Computed values

At the WC level, normal spinel MnGa2O4 (remark: not the ground state; doubtful) shows an orientationally averaged effective hole mass (harmonic average) of 0.762 m₀.
According to DFT-PBE, Cr2Mn3B2 [C2/c] has a ΔE_f of -0.27 eV/atom.
At the vdW-DF-cx level, Y2In3GaN6 [Cm] shows a calculated direct band gap of 1.010 eV.
According to PBE+U, KMnSe2O8 [P-1] has a ΔE_f of -1.52 eV/atom.
At the DFT-PBEsol level, Cd3MgSe3Te [P3m1] shows a softest optical mode frequency at q = 0 (negative if unstable) of 24.90 1/cm.
At the PBE+D3(BJ) level, Sn3S2Se4 [C2/m] ((100) plane strained biaxially by +0.5%) shows a mean atomic volume of 24.6 Å³/atom.
According to CHGNet 0.3.0 (machine-learned potential), L12 AuCu3 [Pm-3m] (+1% uniaxial strain along [001]) has an E_strained − E_unstrained of 0.206 meV atom⁻¹ and a longitudinal stress in uniaxial tension (+) or compression (−) of 0.486 GPa.
According to DFT (LDA), Sc8AlInN10 [P2/m] ((001) biaxial strain, ε_∥ = +4.5%, ε_⊥ = 0) has a mean in-plane stress σ_∥ (positive = tensile) of 21.04 GPa.
At the hybrid DFT (HSE06) level, zinc-blende InP [F-43m] ((001) plane strained biaxially by +0.5%) shows a calculated direct band gap of 0.984 eV. Measurements on unstrained InP (F-43m) find a band gap of 1.35 eV (300 K).
At the PET-OMAD-S (machine-learned potential) level, Nb3CN2 [Pmmn] (-3% biaxial strain in the (001) plane) shows an E_strained − E_unstrained of 31.93 meV atom⁻¹ and a mean in-plane stress σ_∥ (positive = tensile) of -16.29 GPa.
According to MS2, SrPd2As2 [I4/mmm] has a density of states N(E) averaged over approximately E_F ± 0.2 eV of 0.378 states/eV per atom.
At the DFT-PBE level, AlGa3O6 [Cm] ((010) plane strained biaxially by -1%) shows a calculated E_g of 2.74 eV. When Al0.5Ga1.5O3 (alloy, monoclinic beta, C2/m) is measured, the band gap is 5.15 eV (film, XPS energy loss onset).
According to DFT-PBEsol, Ni6GeSi [P4/mmm] (-1.2% biaxial strain in the (001) plane) has a strain perpendicular to the (001) plane of 1.262 %.
At the DFT (LDA) level, Co3SeSi2S [R3m] (remark: doubtful: it includes the strain energy of another functional's geometry) shows a ΔE_f of -0.28 eV/atom.
According to LAK, a 2D form of SiP (under an in-plane biaxial strain of +1%) has a CBM effective mass of 0.29 m₀.
At the Stillinger-Weber (force field) level, CdHgS2 [P3m1] (-3.6% biaxial strain in the (10-10) plane) shows a mean atomic volume of 23.9 Å³/atom.
According to MACE-MPA-0 (machine-learned potential), TiNbCo4 [F-43m] has a polycrystalline P-wave velocity of 5.960 km/s, an aggregate shear-wave velocity V_S of 2.853 km/s and an elastic Debye temperature θ_D of 409.8 K.
At the DFT (r2SCAN) level, rutile SnO2 shows a mean atomic volume of 12.1 Å³/atom. Experimentally, it has a volume of 11.91 Å³/atom (diffraction).
According to GW (G₀W₀@PBE), Sc2Se2Te [I-4m2] (remark: doubtful: the step to a band edge, which was taken from another method's bands, may not hold here) has a calculated E_g of 1.08 eV.
According to PET-OMat-S (machine-learned potential), 2H-SiC [P6_3mc] ((0001) plane strained biaxially by +0.75%) has a softest optical mode frequency at q = 0 (negative if unstable) of 256.6 1/cm.
At the DFT-PBEsol level, MgSc7 [P-6m2] ((0001) plane strained biaxially by -1.2%) shows a density of states N(E) averaged over approximately E_F ± 0.2 eV of 1.895 states/eV per atom.
According to DFT-PBE, MnNiCo2 [P4mm] has a ΔE_f of 0.04 eV/atom.
According to GFN1-xTB (tight binding), Ag3CuCl4 [R-3m] has a C33 of 93.15 GPa and a C44 of 23.95 GPa.
At the DFT-PBE level, Zr2AlN MAX phase ((0001) plane strained biaxially by -1%) shows a density of states N(E) averaged over approximately E_F ± 0.2 eV of 0.397 states/eV per atom, an E_strained − E_unstrained of 3.019 meV atom⁻¹ and a mean in-plane stress σ_∥ (positive = tensile) of -2.847 GPa.
According to PET-OMat-S (machine-learned potential), ReO3-type WO3 ((110) plane strained biaxially by +1.6%) (remark: without LO-TO splitting) has a highest-frequency Γ mode without LO–TO splitting of 620 1/cm.
According to PET-MAD-S 1.6 (machine-learned potential), TiSiC2 [R3m] has a ΔE_f of -0.22 eV/atom.
At the DFT (LDA) level, CdSnCl4 [C2/m] (fixed PbSnCl4 cell) shows a CBM effective mass of 0.88 m₀.
At the DFT-PBEsol level, CuCrO2 [C2/m] ((001) plane strained biaxially by +1%) shows a maximum distance from Cr to its first-shell neighbors of 1.980 Å and a strain perpendicular to the (001) plane of -0.618 %.
At the AM05 level, SrLi4CTe [R3m] shows a mean atomic volume of 17.9 Å³/atom.
According to r2SCANh, Ba2TiZrO6 [P4/mmm] has a calculated E_g of 3.45 eV. In experiments on Ba2TiZrO6 (alloy, Pm-3m), the band gap is 3.3 eV (diffuse reflectance).
At the PBE+D3 level, CsAu3O2 [P-3m1] ((10-10) plane strained biaxially by -2.25%) shows an orientationally averaged effective hole mass (harmonic average) of 0.573 m₀.
According to DFT (LDA), HfN [P6_3/mmc] has a density of states N(E) averaged over approximately E_F ± 0.2 eV of 0.380 states/eV per atom.